DFT results

| crystal | symmetry | case | theory | mean atomic volume [Å^3/atom] | expt. |
|---|---|---|---|---|---|
| GaAu$_{2}$Cu$_{9}$ | #164 | - | r²SCAN | 12.8 | - |
| NbW2Mo9 | Immm | -0.75% biaxial strain in the (010) plane | HSE06 | 15.5 | - |
| Sr2HfAlO6 | Fm-3m | - | HSE06 | 12.3 | - |
| SrCaZnN$_{2}$ | #107 | - | r²SCAN | 17.6 | - |
| CaIn$_{2}$Si$_{2}$ | #12 | - | PBEsol | 23.6 | - |
| TaPt$_{2}$Cu | #139 | - | PBEsol | 14.6 | - |
| TaHfC$_{2}$ | #160 | - | SevenNet-0 (machine-learned potential) | 12.1 | - |
| WTlOBr$_{4}$ | #12 | +0.8% biaxial strain in the (100) plane | r²SCAN+rVV10 | 26.1 | - |
| In$_{6}$NP$_{2}$As$_{3}$ | #156 | - | optPBE-vdW | 26.5 | - |
| RuIrCuAl$_{3}$ | #10 | - | r²SCAN | 16.2 | - |
| B$_{2}$PAs | #115 | - | GFN1-xTB (tight binding) | 12.5 | - |
| Sr$_{2}$BeN$_{2}$ | #139 | - | PET-OMat-S (machine-learned potential) | 17.5 | - |
| InBN$_{2}$ | #115 | - | PET-MAD-S 1.6 (machine-learned potential) | 9.9 | - |
| ScAgSn | P-6m2 | - | PBEsol | 20.3 | ScAgSn (P-62m): volume 20.94 Å³/atom (293 K, diffraction) |
| CaBrF | #216 | - | AFQMC | 22.2 | - |
| CsIBr$_{2}$ | #194 | - | LDA | 54.6 | - |